Simulation summary

With PET-MAD-S 1.6 (machine-learned potential), we obtain for Ca3SnGe2Te6 in P1 a formation energy from the elements of -1.01 eV/atom.
With HISS, we obtain for intermetallic HfTi2Au in P4/mmm a lowest q = 0 optical phonon frequency ν_opt (minus sign if imaginary) of 64.40 cm^-1.
Calculations on Ba2SrMn2O8 (barium strontium manganese oxide) in R-3m with DFT-HSE06 yield a lowest q = 0 optical phonon frequency ν_opt (minus sign if imaginary) of -51.00 cm^-1.
With DFT-r2SCAN, we obtain for Ga4BSb5 in Imm2 an average volume per atom of 26.4 A^3/atom.
Calculations on K4InIBr4 in I4/m with PET-MAD-S 1.6+D3(BJ) (machine-learned potential) yield a C44 of 4.19 GPa, a highest Γ-point phonon frequency of the simulation cell of 135.9 cm^-1, an energy of mixing ΔE_mix (reference states: K4InBr5 and K4InI5, both in space group I4/m) of 5.408 meV per atom, an isotropic Poisson ratio (VRH) of 0.294, an aggregate compressional wave velocity V_P of 2.873 km/s and a polycrystalline transverse sound velocity of 1.551 km/s.
Calculations on W2InSi3 (tungsten indium silicide) in P4mm with mBEEF yield an average volume per atom of 14.8 A^3/atom.
With DFT-HSE06, we obtain for InGa2P3 in P3m1 (+0.8% biaxial strain in the (0001) plane) a theoretical band gap E_g of 1.81 eV.
With optPBE-vdW, we obtain for Si5Sn in P3m1 a theoretical lowest direct bandgap of 0.386 eV.
Calculations on CsK3RbF5 (cesium potassium rubidium fluoride) in Cm with DFT-r2SCAN yield a highest Γ-point phonon frequency of the simulation cell of 257.4 cm^-1 and an energy of mixing ΔE_mix (reference states: CsRb4F5 and CsK4F5, both in space group C2/m) of 2.240 meV per atom.
Calculations on ottemannite (Sn2S3) (+1.5% axial strain in the [010] direction) with DFT-r2SCAN yield a ΔE vs. the undeformed cell of 1.264 meV per atom and a uniaxial stress (+ tensile, − compressive) of 1.077 GPa.
With optB88-vdW, we obtain for SiO2 in Pna21 a theoretical band gap E_g of 5.70 eV. Experiment gives SiO2 (phase not stated) a band gap of 9.0 eV (indirect).
Calculations on PbGaAlS4 (lead gallium aluminum sulfide) in P4/nbm with DFT-PBEsol yield a lowest q = 0 optical phonon frequency ν_opt (minus sign if imaginary) of 27.75 cm^-1, a direction-averaged optical dielectric constant of 7.433, a static refractive index n(0) averaged over directions of 2.726 and a double refraction (n_e − n_o) of -0.109.
Calculations on RbICl2 in P63/mmc with DFT-PBEsol yield an average electron effective mass of 0.96 m_e.
With PET-MAD-S 1.6 (machine-learned potential), we obtain for InAl2N3 (indium aluminum nitride) in I-4m2 (+3% axial strain in the [110] direction) a ΔE vs. the undeformed cell of 5.759 meV per atom and a uniaxial stress (+ tensile, − compressive) of 5.329 GPa.
With DFT-PBEsol, we obtain for Ag4Au4Se3S in Cm an average volume per atom of 23.1 A^3/atom.
With RPA@r2SCAN, we obtain for Zn2SnSiO6 in R3 a formation energy from the elements of -2.10 eV/atom.
Calculations on AsScSeTe2 in R-3m with rVV10 yield an average volume per atom of 28.3 A^3/atom.
With PET-OMat-S (machine-learned potential), we obtain for rhombohedral BaBiO3 an average volume per atom of 17.2 A^3/atom. Measurements on it find a volume of 16.52 Å³/atom (diffraction).
With DFT-PBEsol, we obtain for LiZnBiF6 (lithium zinc bismuth fluoride) in P3 an average volume per atom of 11.5 A^3/atom.
Calculations on RbMgTlF4 (rubidium magnesium thallium fluoride) in I4mm (under biaxial strain of +2.4% in the (001) plane) with PET-OMat-S (machine-learned potential) yield a ΔE vs. the undeformed cell of 4.661 meV per atom and a mean in-plane stress (negative in compression) of 1.742 GPa.
With PET-OMAD-S+D3(BJ) (machine-learned potential), we obtain for In3GaTe2SeS in Cm (+6.75% shear deformation between [001] and [010]) a lowest q = 0 optical phonon frequency ν_opt (minus sign if imaginary) of 29.55 cm^-1.
Calculations on NiTe in R-3m (-2% uniaxial strain along [1-100]) with r2SCAN+D3(BJ) yield an average volume per atom of 20.7 A^3/atom. In experiments on unstrained NiTe (P63/mmc), the volume is 18.15 Å³/atom (diffraction).
Calculations on CaOF in C2/m with DFT-r2SCAN yield an average volume per atom of 13.1 A^3/atom.
With DFT-HSE06, we obtain for BaMg2Sb2O8 in R-3 (same cell size and shape as BaMg2As2O8) a theoretical lowest direct bandgap of 4.112 eV.